Computed values

When In5P3As2 in Cm (-2.4% uniaxial strain along [010]) is calculated with DFT-PBEsol, the volume is 26 Å³ per atom.
We ran DFT-PBE on Mn5CuSe6 in No. 148 (remark: not the ground state) and found that its volume is 19 Å³ per atom.
When 24R-ZnS (uniaxially strained by +1% along [0001]) is calculated with DFT-PBEsol, the volume is 19 Å³ per atom. When unstrained ZnS (4-layer polytype, P63mc) is measured, the volume is 19.81 Å³/atom (diffraction).
When HfTi3O8 in Cm (-1.5% biaxial strain in the (100) plane) is calculated with DFT-PBE, the volume is 13 Å³ per atom.